Computed values

## HfMoN2 [P-6m2]
PBEsol results
remark: without LO-TO splitting
highest zone-center phonon: 551 cm⁻¹

## GeSi5N8 [Pm], +1.5% biaxial strain in the (010) plane
GFN1-xTB (tight binding) results
energy relative to the unstrained cell: 6.121 meV/atom
mean in-plane stress, positive in tension: 5.559 GPa

## BiSbTe3 [Cm]
r2SCAN+D3(BJ) results
volume: 33.9 Å³ per atom

## ordered Mg0.5Zn0.5O [Pmn2_1], -1% biaxial strain parallel to (001)
PBEsol results
remark: without LO-TO splitting
highest zone-center phonon: 592 cm⁻¹

## B6Sr [Pm-3m]
SevenNet-l3i5 (machine-learned potential) results
lowest optical phonon at the zone centre (negative if imaginary): 172.7 cm⁻¹

## IrPdTi6 [P-6m2]
r²SCAN results
remark: doubtful: it includes the strain energy of another functional's geometry
formation energy: -0.34 eV per atom

## FeI3 [P6_3/mcm]
rev-vdW-DF2 results
magnetic moment: 0.25 μB per atom

## Ga2NAs [P3m1], +1.2% biaxial strain in the (0001) plane
PBE results
density of states within about 0.2 eV of the Fermi level: 0.133 states/eV per atom

## CaClF [P4/nmm], -1.5% biaxial strain parallel to (001)
LDA results
electron effective mass: 0.59 electron masses

## rock-salt RbF [Fm-3m]
RPBE results
mean electronic relative permittivity: 1.961
long-wavelength refractive index (mean over directions): 1.400
birefringence (extraordinary less ordinary index): 0.000
observed: electronic permittivity = 1.96 (square of refractive index), refractive index = 1.39 (rocksalt, single crystal)

## corundum-type In2O3, under +4.5% shear between [1-100] and [0001]
r2SCAN+D3(BJ) results
remark: without LO-TO splitting
highest zone-center phonon: 626 cm⁻¹
observed: In2O3 (R-3c): highest zone-centre phonon = 590 cm⁻¹ (the highest Raman-active mode, of Eg symmetry, at room temperature, by Raman scattering, on a powder)

## ordered InSe0.5S0.5 [C2/m]
rev-vdW-DF2 results
energy relative to the Pm order: 2.370 meV/atom

## O9Pb3Ti2Zr [Cmm2], at a pressure of 7.5 GPa
HSE06 results
theoretical smallest direct gap: 4.020 eV

## CoFeLa2Si2 [P-4m2]
PBEsol results
remark: doubtful: the average over energy may be far from the value at the Fermi level itself, and can even change the other way
density of states within about 0.2 eV of the Fermi level: 0.482 states/eV per atom

## ordered Hf0.5Zr0.25Ti0.25O2 [Pmm2]
LDA results
theoretical smallest direct gap: 2.815 eV

## Al2In2OS5 [C2], -2% strain applied along the [100] axis
r²SCAN results
electron effective mass: 0.19 electron masses

## ordered In0.5Sc0.5N [Cm]
PBE results
electron effective mass: 0.26 electron masses

## ordered Cd0.5Zn0.5S0.5Se0.5 [R3m], -1% biaxial strain parallel to (0001)
Stillinger-Weber (force field) results
lowest optical phonon at the zone centre (negative if imaginary): 93.89 cm⁻¹

## NbPt3SSe7 [Pm]
PBE results
density of states within about 0.4 eV of the Fermi level: 0.353 states/eV per atom

## Co3Ge2 [P-6m2]
r²SCAN results
remark: doubtful
shear modulus (Hill average): 54.02 GPa
Young's modulus (Hill average): 145.2 GPa
elastic constant C11: 233.9 GPa
elastic constant C12: 124.4 GPa
elastic constant C13: 93.36 GPa
elastic constant C33: 311.2 GPa

## Ca3Pb [Pm-3m], under biaxial strain of +2% in the (110) plane, other dimensions fixed
r²SCAN results
mean distance to the nearest neighbour: 3.569 Å
shortest distance from Ca to its first shell of neighbours: 3.569 Å
longest distance from Ca to its first shell of neighbours: 3.640 Å

## Ge4Ni2PdPt [Pm], +1.2% biaxial strain parallel to (001)
PBEsol results
theoretical band gap: 0.00 eV

## wurtzite CdS
PBE results
lowest optical phonon at the zone centre (negative if imaginary): 44.62 cm⁻¹

## CNZr2 [P4/mmm], +1.5% strain applied along the [100] axis
vdW-DF-cx results
lowest optical phonon at the zone centre (negative if imaginary): 211.1 cm⁻¹